Calculated properties

We ran PET-MAD-S 1.6 (machine-learned potential) on ZrI2 (space group R-3, No. 148) (remark: doubtful: it includes the strain energy of another functional's geometry) and found that its formation energy is -1.1 eV per atom. As measured, ZrI2 (phase not stated) has a formation enthalpy of -259.41 kJ/mol (298 K).

We ran HSE on Al2SSe2 (space group I41md) (at 2 GPa) and found that its calculated smallest direct gap is 3.424 eV and its hole mass (harmonic mean over directions) is 0.471 m_e.

We ran HSE on ZnHg3CdSe5 (space group Imm2, No. 44) and found that its calculated band gap is 0.5 eV.

We ran HSE on GaIn4N5 (space group I-4, No. 82) (+2.4% (001) biaxial strain, out-of-plane dimension fixed) and found that its calculated smallest direct gap is 0.633 eV, its energy relative to the unstrained cell is 16.45 meV/atom and its mean in-plane stress, positive in tension is 7.341 GPa. In experiments on Ga0.2In0.8N (alloy, P63mc), the band gap is 0.98 eV (film, 10 K, photoluminescence).